DFT results

Task: estimate the GGA-PBEsol result for the (110) surface of B2 AuMg [Pm-3m] (4.6 Å film).
Answer: electron work function 3.93 eV

Task: estimate the SevenNet-l3i5 (machine-learned potential) result for Ta3Ge4Si2(001) surface [C222, No. 21] (20.0 Å film).
Answer: γ_surf 1.33 J/m²

Q: What does GGA-PBEsol give for AlMg(10-10) surface [R-3m, No. 166] (4.4 Å film)?
A: The mean nearest-neighbour distance is 2.824 Å, the slab thickness d between the centres of the outermost atoms is 2.739 Å and the minimum nearest-neighbour distance is 2.747 Å.

Task: estimate the WC result for ZrCr2N3 [Fmmm].
Answer: DOS within ~0.4 eV of EF 0.332 states/eV per atom and maximum local spin moment 2.526 μ_B

Task: estimate the PET-OMat-S (machine-learned potential) result for ordered Ga0.2Al0.8As(100) surface [Imm2, No. 44] (6.1 Å film).
Answer: γ_surf 0.71 J/m²

Q: What does PET-OMat-S (machine-learned potential) give for the neutral Na self-interstitial in sulfohalite (Na6S2O8FCl) (36-atom cell, from the pure elements)?
A: The defect formation energy is 0.52 eV.

Q: What does PBE+D3(BJ) give for a sheet of WSSe [P-3m1, No. 164] (2 layers)?
A: The cleaving energy is 0.62 J/m².

Task: estimate the RPBE result for AuLa(110) surface [Pm-3m, No. 221] (21.0 Å film).
Answer: electron work function 2.63 eV

Task: estimate the PET-MAD-S 1.6 (machine-learned potential) result for a neutral Ir-on-Sb antisite defect in skutterudite IrSb3 (32-atom cell, Sb-rich).
Answer: defect formation energy 4.32 eV

Task: estimate the PBE+D4 result for a neutral Cu-on-Bi antisite defect in CuBi [P63/mmc, No. 194] (32-atom cell).
Answer: DOS within ~0.4 eV of EF 0.400 states/eV per atom

Task: estimate the PW91 result for a neutral Ni-site vacancy in Ni3CoSi8 [Pm-3m, No. 221] (24-atom cell, from the pure elements) (remark: doubtful: it includes the strain energy of another functional's geometry).
Answer: defect formation energy 2.46 eV

Q: What does r²SCAN give for ZnO(10-10) surface (11.2 Å film)?
A: The EA is 4.63 eV.
Experiment gives it an electron affinity of 4.6 eV (single crystal, (10-10) face, sputtered and annealed, extrapolated to time zero after annealing, ARUPS).

Task: estimate the r²SCAN result for In5CuSe8 [I-4m2, No. 119].
Answer: DOS within ~0.4 eV of EF 0.277 states/eV per atom

Q: What does revPBE give for SnGeP4O14 [P1, No. 1]?
A: The calculated largest spacing between adjacent energy levels near the Fermi level is 3.796 eV and the calculated HOMO-LUMO energy gap ΔEHL is 3.796 eV.

Task: estimate the PBE+D3(BJ) result for a sheet of GaIn2Se2S [Cm, No. 8] (2 layers).
Answer: mean nearest-neighbour distance 2.526 Å, thickness t measured between outermost atomic centres 13.62 Å and average interlayer spacing 8.174 Å

Task: estimate the GGA-PBE result for Hg [P6/mmm, No. 191].
Answer: unit-cell edge length a 5.608 Å and cell length c 3.303 Å

Task: estimate the GGA-PBE result for O-site N (6-fold site) in A-type Y2O3 (5.56% N).
Answer: total magnetic moment per cell 1.004 μ_B and maximum local spin moment 0.505 μ_B

Q: What does HSE06@PBE give for BaNCSCl [P21/m, No. 11]?
A: The calculated band gap Eg is 5.28 eV.

Q: What does PET-MAD-S 1.6 (machine-learned potential) give for a neutral N vacancy (next to 1 Hf and 5 Ti) in HfTi3N4 [Cmmm] (32-atom cell, from the pure elements)?
A: The defect formation energy is 2.76 eV.

Q: What does DFT-LDA give for a sheet of HfTe2 [P-3m1, No. 164] (2 layers)?
A: The DOS within ~0.2 eV of EF is 0.291 states/eV per atom.

Task: estimate the r²SCAN+D3(BJ) result for Hf3S2Se2Te2 [C2/m].
Answer: calculated band gap Eg 0.00 eV

Q: What does r²SCAN+rVV10 give for Cr3B4(100) surface [Immm, No. 71] (7.3 Å film) (remark: doubtful)?
A: The calculated band gap Eg is 0.00 eV.
Measurements on bulk Cr3B4 (Immm) find a band gap of 0 eV (metallic, no gap).

Q: What does HSE give for ZrGeTe(100) surface [P4/nmm, No. 129] (3.9 Å film)?
A: The electron work function is 4.48 eV.

Q: What does MACE-MPA-0 (machine-learned potential) give for ferroelectric LiTaO3 [R3c]?
A: The average volume per atom is 10.9 Å^3/atom.
Experiment gives it a volume of 10.56 Å³/atom (diffraction).

Task: estimate the r²SCAN result for the (010) surface of GeSi2C2Sn [Cm] (3.4 Å film).
Answer: ionization potential (IP) 5.18 eV

Q: What does DFT-LDA give for LuOF(0001) surface [R-3m, No. 166] (18.6 Å film)?
A: The ionization potential (IP) is 6.86 eV.

Task: estimate the PBE+D3(BJ) result for a neutral H interstitial in VMoS2Se2 [P3m1, No. 156] (24-atom cell, from the pure elements).
Answer: defect formation energy -0.09 eV

Q: What does HSE give for a sheet of ordered PtSe0.25S1.75 [P3m1, No. 156] (2 layers) (remark: doubtful)?
A: The EA is 4.71 eV.

Q: What does GGA-PBE give for chalcopyrite GaLiTe2(110) surface (9.1 Å film)?
A: The mean nearest-neighbour distance is 2.633 Å, the slab thickness d between the centres of the outermost atoms is 7.670 Å and the minimum nearest-neighbour distance is 2.502 Å.

Q: What does PET-OMat-S (machine-learned potential) give for FeB-type TiSi(010) surface [Pnma, No. 62] (11.0 Å film)?
A: The γ_surf is 1.86 J/m².

Q: What does PBEsol+D3(BJ) give for a neutral O-site vacancy (site 2 of 2) in SnPbO3 [Cmcm, No. 63] (30-atom cell, from the pure elements) (remark: doubtful: it includes the strain energy of another functional's geometry)?
A: The defect formation energy is 3.81 eV.

Task: estimate the DFT-LDA result for a sheet of Sn3HfS8 [P-3m1, No. 164] (1 layer).
Answer: EA 6.12 eV